DFT results

| Crystal | Symmetry | Case | experimental value | Method | Remark | Result |
|---|---|---|---|---|---|---|
| SnZnCu4 | F-43m | - | - | GGA-PBEsol | without LO-TO splitting | highest-frequency Γ mode without LO–TO splitting 339 1/cm |
| MgZn3Se2Te2 | P3m1 | at 8 GPa | - | PBEsol+U+D3(BJ)+SOC | - | cell volume per atom 22.7 Å³ per atom |
| C2H2O4 | P21/c | at 2 GPa | C2H2O4 (P21/c): a = 5.327, b = 6.013, c = 5.446 Å (single crystal, 298 K, single-crystal X-ray diffraction, on the paper's own axes) | r2SCAN+D3(BJ) | - | lattice parameter a 5.228 angstrom; b 5.620 angstrom; unit cell dimension c 5.166 angstrom; density 2.219 g/cm3; average distance from each atom to its closest neighbor 1.119 angstrom; shortest bond length from O to its first coordination sphere 1.015 angstrom |
| WCd2MgO6 | R3 | - | - | GGA-PBEsol | without LO-TO splitting | highest-frequency Γ mode without LO–TO splitting 798 1/cm |
| Sn2Ca | Fd-3m | - | - | HSE06 hybrid DFT | - | cell volume per atom 28.9 Å³ per atom |
| LaZnSbN | R3m | - | - | BLYP | - | density of states within about 0.2 eV of the Fermi energy 0.381 states/eV per atom; mean Fermi velocity ⟨v_F⟩ 5.172 10⁵ m/s |
| SrAg2Ga | R-3m | - | - | GGA-PBEsol | - | incompressibility 48 GPa |
| YRb2KI6 | R-3 | - | - | PET-OMat-S (machine-learned potential) | - | E_form -1.61 eV atom⁻¹ |
| GaAuScLi | F-43m | at the lattice parameters of LiScAuAl | - | GGA-PBEsol | - | calculated E_g 0.43 eV |
| double perovskite YBa2SbO6 | - | - | - | GGA-PBEsol | - | calculated E_g 3.90 eV |
| Ga3NP2 | Imm2 | +0.8% (001) biaxial strain | - | MS-PBEl | - | strain energy 1.118 meV/atom; half-trace of the in-plane stress tensor (compression negative) 1.035 GPa |
| Ga2AlN2P | Imm2 | +1.5% biaxial strain in the (100) plane | - | r2SCAN meta-GGA | - | calculated E_g 0.30 eV |